Calculated properties

At the revPBE+D3 level, rhombohedral silver tantalate (space group R3c) shows a V/N of 12.2 Å^3/atom. Experimentally, it has a volume of 12.10 Å³/atom (diffraction).
At the SCAN level, 211 MAX phase Nb₂AlC shows a B0 of 187 GPa. When it is measured, the bulk modulus is 208 GPa (powder, synchrotron X-ray diffraction in diamond-anvil cell).
According to HSEsol, sodium metaborate (space group R3̄c) has a unit-cell parameter a of 11.821 angstrom and a cell length c of 6.332 angstrom. In the lab, it shows a = 11.94, c = 6.49 Å.
According to G0W0 from r²SCAN, plus r²SCAN's shift by spin-orbit coupling, IrS2 (space group Pnma) (on the r2SCAN structure) has a calculated energy gap of 1.01 eV. As measured, IrS2 (Pnma) has an optical gap of 0.9 eV (orthorhombic, polycrystal, p-type).
According to DFT (PBEsol), Hg₃AsS₄Cl (space group P6₃mc) has a heat of formation of -0.28 eV atom⁻¹.
According to vdW-DF-cx, rock-salt LaS (space group Fm-3m) has a heat of formation of -2.28 eV atom⁻¹. In experiments on LaS (Fm-3m), the formation enthalpy is -109 kcal/mol (298 K).
At the HSE06+D3 level, delta-molybdenum mononitride (space group P6₃mc) shows a unit-cell parameter a of 5.634 angstrom and a cell length c of 5.568 angstrom. In experiments on it, a = 5.725, c = 5.608 Å (hexagonal, superstructure cell with doubled axes).
According to rev-vdW-DF2, γ-TiAl (space group P4/mmm) has an elastic tensor component C33 of 173 GPa, an elastic tensor component C44 of 114 GPa and an elastic tensor component C66 of 40.9 GPa.
According to HSE06 hybrid DFT, Cs₂HgSn₃Se₈ (space group P2₁2₁2₁) has a calculated energy gap of 2.19 eV. Measurements on it find a band gap of 1.96 eV (orthorhombic).
According to revPBE+D3, cobalt triantimonide (space group Im3̄) has a B0 of 98 GPa. In experiments on it, the bulk modulus is 84 GPa (skutterudite).
According to HSE06 hybrid DFT, PdCrO2 (space group R-3m) has a spin magnetic moment of Cr of 2.42 μB. Experimentally, it has an ordered moment of 2.2 μB (for Cr, at 2 K, by neutron diffraction, on a single crystal).
At the revPBE level, SrAuSi₃ (space group I4mm) shows a compressional wave velocity vp of 4.58 km s⁻¹, a transverse sound velocity of 2.50 km s⁻¹ and a Debye temperature θD of 305 K. Experimentally, SrAuSi3 (I4mm) has a Debye temperature of 410 K (BaNiSn3 type, polycrystal, calorimetric, specific heat).